Calculated properties

Formula	Symmetry	Method	Result	lab value
Y4ZrSi	Cm	DFT-r2SCAN	magnetization M 0.07 μB/atom	-
HfMn6Ge6	P6/mmm	DFT-r2SCAN	bulk elastic modulus 147 GPa	-
TiGeMoO6	Pc	r2SCAN+U	largest site-resolved magnetic moment 1.02 Bohr magnetons; saturation magnetisation μ_0M_s 0.00 T; energy change from FM to the most stable non-FM ordering -73 meV per magnetic atom	-
CaNiN	P42/mmc	DFT-r2SCAN	cell volume per atom 14.6 Å³ per atom	volume = 14.98 Å³/atom (diffraction)